formula & space group & case & theory & remark & average volume per atom [Å^3/atom] & measured \\
\hline
CsGaOSe & Pmm2, No. 25 & - & MACE-MPA-0 (machine-learned potential) & - & 26.2 & - \\
ordered Ba0.5Ca0.5SnO3 & Imm2, No. 44 & - & GGA-PBE & - & 13.9 & - \\
In2Al2AsPSb2 & Pmm2 & - & PET-MAD-S 1.6 (machine-learned potential) & - & 28.0 & - \\
La2Ir2Ga3Sb3 & Cm, No. 8 & +1% (001) biaxial strain & GGA-PBE & - & 23.5 & - \\
Sn4C3Ge & P3m1, No. 156 & - & rev-vdW-DF2 & - & 19.0 & - \\
thortveitite-type Lu2Si2O7 & - & - & r²SCAN & - & 12.6 & volume = 12.51 Å³/atom (293 K, diffraction) \\
soda niter (NaNO3) & - & uniaxially strained by +0.5% along [11-20] & GGA-PBE & - & 13.2 & unstrained NaNO3 (R-3c): volume = 12.48 Å³/atom (293 K, diffraction) \\
β-Si3N4 & P63/m, No. 176 & uniaxially strained by +1.5% along [0001] & GGA-PBEsol & - & 10.6 & unstrained Si3N4 (P63/m): volume = 10.42 Å³/atom (diffraction) \\
SiSSe & P3m1, No. 156 & - & PBE+D3(BJ) & - & 19.3 & - \\
LiNiGaCl6 & P-31c, No. 163 & - & GGA-PBEsol & not the ground state & 18.6 & - \\
hexagonal-diamond Ge & P63/mmc, No. 194 & at a pressure of 3 GPa & PET-MAD-S 1.6 (machine-learned potential) & - & 22.0 & Ge (Fd-3m) at ambient pressure: volume = 22.64 Å³/atom (298 K, diffraction) \\
Li4MoFe3P4 & Amm2, No. 38 & -1% (100) biaxial strain & GGA-PBE & - & 13.9 & - \\
Sc2InGaO6 & R3 & +3% uniaxial strain along [1-100] & r2SCAN+D3(BJ) & - & 11.4 & - \\
ordered Hg0.5Zn0.5S & P3m1, No. 156 & - & GGA-PBE & - & 23.4 & - \\
NbW2CN2 & P3m1 & - & GGA-PBEsol & - & 12.3 & - \\
AuAg2Bi2 & Cmce, No. 64 & at a pressure of 1 GPa & r²SCAN & - & 23.2 & - \\
Ti4VCrC4 & C2/m & -1.2% biaxial strain in the (001) plane & GFN1-xTB (tight binding) & - & 10.3 & - \\
Ga4Al2P5As & Pmm2, No. 25 & at a pressure of 1 GPa & MACE-MPA-0+D3(BJ) (machine-learned potential) & - & 20.4 & - \\
AgInBi2 & P-6m2, No. 187 & - & r²SCAN & - & 28.7 & - \\
KScAg4O4 & I-4m2, No. 119 & - & r²SCAN & - & 15.5 & - \\
cubic SrTiO3 & - & - & PBEsol+U & - & 12.1 & volume = 11.91 Å³/atom (diffraction) \\
TiNiSi2 & P4/mmm, No. 123 & -1.5% (001) biaxial strain & GGA-PBEsol & - & 12.3 & - \\
AlBN2 & P-6m2, No. 187 & - & LDA & - & 11.8 & - \\
TaWRh6 & P4/mmm, No. 123 & - & vdW-DF-cx & - & 14.1 & - \\